First-principles data

compound & symmetry & system & method & remark & calculated VBM–CBM gap [eV] & experiment \\
\hline
Cr4In & I4/m, tetragonal & - & hybrid DFT (HSE06) & not the ground state; doubtful & 0.00 & - \\
reidite (ZrSiO4) & - & - & hybrid DFT (HSE06) & - & 6.00 & ZrSiO4 (body-centred tetragonal, I41/amd): band gap 6.5 eV (approximate experimental value) \\
Ga2Bi2SeS & P2/m, monoclinic & (2+2) SL & HSEsol & - & 0.71 & - \\
chalcopyrite MgGeAs2 & - & - & DFT (LDA) & - & 0.58 & - \\
CuCNSe & R3m, rhombohedral & - & PBEsol+D3(BJ) & - & 1.97 & - \\
B1 ZnO & - & - & hybrid DFT (HSE06) & - & 2.62 & ZnO (P63mc): band gap 3.3 eV (298 K) \\
MnNiN & P21212, orthorhombic & (2+2) SL & MGGAC & - & 0.00 & - \\
hexagonal close-packed Sn & - & - & hybrid DFT (HSE06) & - & 0.00 & Sn (Fd-3m): band gap 0 eV (at an unstated temperature) \\
Co2TeSeS2 & Pm, monoclinic & (1+1) SL & DFT (r2SCAN) & - & 0.00 & - \\
NbVC2 & P4/mmm & 1 + 1 superlattice & HISS & - & 0.00 & - \\
TaMoN & P4/nmm, tetragonal & - & MS2 & - & 0.00 & - \\
Mg2LaSmCu4 & P-3m1 & 2 + 2 superlattice & hybrid DFT (HSE06) & - & 0.00 & - \\
KInO2 & P63/mmc, hexagonal & - & hybrid DFT (HSE06) & - & 3.71 & - \\
Li2ReS3 & R-3c & - & DFT (PBEsol) & - & 0.00 & - \\
chalcopyrite ZnSiAs2 & - & - & DFT (LDA) & - & 0.95 & band gap 1.7 eV \\
Ti4GeB2P & P-6m2, hexagonal & - & vdW-DF & - & 0.00 & - \\